formula	space group	system	theory	remark	result	experimental value
TiCoSi	Pnma	-2% uniaxial strain along [100]	DFT-PBEsol	-	volume 12.5 Å³/atom	-
orthorhombic Li3 Nb1 S2 Se2	Cmm2	under biaxial strain of +1.6% in the (100) plane	hybrid DFT (HSE06)	-	lattice constant a 8.394 Å; lattice constant b 9.135 Å; lattice constant c 6.279 Å; density 2.316 g/cm³; mean distance to the nearest neighbour 2.387 Å; shortest distance from Nb to its first shell of neighbours 2.262 Å	-
EuNiGe3	I4mm	-	DFT-PBEsol	doubtful: the average over energy may be far from the value at the Fermi level itself, and can even change the other way	density of states within about 0.2 eV of the Fermi level 0.664 states/eV per atom; spin polarisation near the Fermi level 50.43 %	-
Mn2NiO8	P-3	spins up-up-down	DFT (LDA)	doubtful: the cell may not be fully relaxed	largest spin moment on one atom 1.006 μB	-
hexagonal Cr1 Ir3	P6_3/mmc	+1.5% strain applied along the [0001] axis	DFT-PBEsol	-	energy relative to the unstrained cell 5.315 meV/atom; uniaxial stress, positive in tension 8.384 GPa	-
monoclinic Cu5 Ge1	C2/m	-	DFT (r2SCAN)	-	lattice constant a 8.081 Å; lattice constant b 3.693 Å; lattice constant c 5.117 Å; density 8.966 g/cm³; mean distance to the nearest neighbour 2.517 Å; β of the conventional cell 108.8 °	-
NiPtBi3	P21/m	at 6 GPa	v2-sregTM	-	density of states within about 0.2 eV of the Fermi level 0.465 states/eV per atom	-
tetragonal Hf3 Mn2 Pd1	P4/mmm	-	DFT (r2SCAN)	-	volume 16.3 Å³/atom	-
triclinic Ag1 Al1 Cd2 Se4	P1	P1 configuration, 50% heteroatomic pairs	hybrid DFT (HSE06)	-	computed band gap 1.16 eV	-
hcp Cd	P63/mmc	at 1.5 GPa	DFT-PBEsol	doubtful: the k-mesh, or the interpolation on it, may be too coarse	volume 20.3 Å³/atom	Cd (P63/mmc) at ambient pressure: volume = 21.59 Å³/atom (diffraction)
rhombohedral Ag1 Mo1	R-3m	-	EAM (force field)	without LO-TO splitting	highest zone-center phonon frequency 191 cm-1	-
orthorhombic Ga2 Ge1 In2 Se6 Sn1	Amm2	under biaxial strain of +1.5% in the (001) plane	DFT-PBEsol	-	volume 23.4 Å³/atom	-
orthorhombic Co2 Mn1 Ni5	Cmmm	-	MEAM (force field)	-	shear modulus (Hill average) 82.85 GPa; Young's modulus (Hill average) 216.9 GPa; Poisson's ratio (Hill average) 0.309; longitudinal speed of sound in a polycrystal 5.872 km/s; transverse speed of sound in a polycrystal 3.086 km/s; elastic Debye temperature 460.2 K	-
TaTiRu2	Pmma	+1.5% biaxial strain in the (010) plane	PET-MAD-S 1.6 (machine-learned potential)	-	volume 15.7 Å³/atom	-
triclinic As1 I2	P-1	-	PET-OMAD-S+D3(BJ) (machine-learned potential)	-	bulk modulus 19 GPa	-
rhombohedral O1 Ti3	R32	2 GPa	GFN1-xTB (tight binding)	-	volume 13.8 Å³/atom	O1 Ti3 (P-31c) at ambient pressure: volume = 13.72 Å³/atom (diffraction)
rhombohedral Hf2 Mg1 Pt4 Zn1	R-3m	-1.2% strain applied along the [0001] axis	DFT-PBEsol	-	volume 16.3 Å³/atom	-
RhNiCu3Al5	P4mm	+1% biaxial strain in the (100) plane	r2SCAN+SOC	-	density of states within about 0.2 eV of the Fermi level 0.296 states/eV per atom	-
orthorhombic Ni1 Pd1 Zn10	Imm2	-	hybrid DFT (HSE06)	-	computed band gap 0.00 eV	-
BaCaRh4In2	P2/m	+1.2% biaxial strain in the (001) plane	PET-OMat-S (machine-learned potential)	-	volume 25.4 Å³/atom	-
orthorhombic Ca2 O6 Sn1 Zr1	Pmm2	-	DFT-PBEsol	-	mean electron effective mass 0.40 m_e	-
monoclinic O6 Sb2 Sn1	C2/c	under biaxial strain of -1.6% in the (001) plane	DFT-PBEsol	-	volume 12.6 Å³/atom	-
monoclinic potassium cyanide	Cc	0.5 GPa	DFT-PBEsol	-	computed smallest direct gap 5.223 eV	-
Y4Sn3Si5	C2	-	SevenNet-l3i5 (machine-learned potential)	doubtful: it relaxed to a cell whose proportions differ from the given one's by over 8%	formation energy -0.44 eV/atom	-